Calculated properties

crystal; space group; system; method; remark; result; expt.
nickel tungsten oxide; P2/c; -3.6% [001] uniaxial strain, lateral dimensions fixed; HSE; -; largest spin moment on one atom 1.713 μB; NiWO4 (P2/c): ordered moment = 2.25 μB (for Ni, by neutron diffraction, on a single crystal)
MnFeCr4S8; F-43m; -1% uniaxial strain along [110]; GGA-PBEsol; not the ground state; "largest spin moment on one atom 3.921 μB; energy relative to the unstrained cell 0.548 meV/atom; uniaxial stress, positive in tension -0.816 GPa"; -
Li₄Co₃OF₈; Cm; (100) biaxial strain, ε = +2%; WC; -; largest spin moment on one atom 2.678 μB; -
K₃Mn₆O₁₃; C2/m; -; PBE+U; -; largest spin moment on one atom 3.460 μB; -